Computed values

With PBEsol, we obtain for FeCr2O4 (iron chromite) (Fd-3m) (ε_[110] = +2%, uniaxial) a cell volume per atom of 10 Å^3/atom. Experiment gives unstrained FeCr2O4 (Fd-3m) a volume of 10.50 Å³/atom (diffraction). Calculations on WS2 (P63/mmc) with PBE+D3(BJ) yield a cell volume per atom of 17 Å^3/atom. As measured, WS2 (P63/mmc) has a volume of 17.68 Å³/atom (diffraction). Calculations on IrRhNiAl3 (P3m1) with LDA yield a cell volume per atom of 13 Å^3/atom. With MACE-MPA-0 (machine-learned potential), we obtain for Ag2InScO4 (P-3m1) a cell volume per atom of 15 Å^3/atom. Calculations on Sn4S5Se3 (Cm) (+3% uniaxial strain along [010]) with PET-OMAD-S+D3(BJ) (machine-learned potential) yield a cell volume per atom of 22 Å^3/atom. With PBE, we obtain for NaSmS2 (P4/mmm) (-1.6% biaxial strain in the (001) plane) a cell volume per atom of 23 Å^3/atom. With MACE-MPA-0 (machine-learned potential), we obtain for ScTaO4 (scandium tantalate) (P-4m2) a cell volume per atom of 11 Å^3/atom. Calculations on GaAlN2 (P-6m2) with PBE yield a cell volume per atom of 11 Å^3/atom.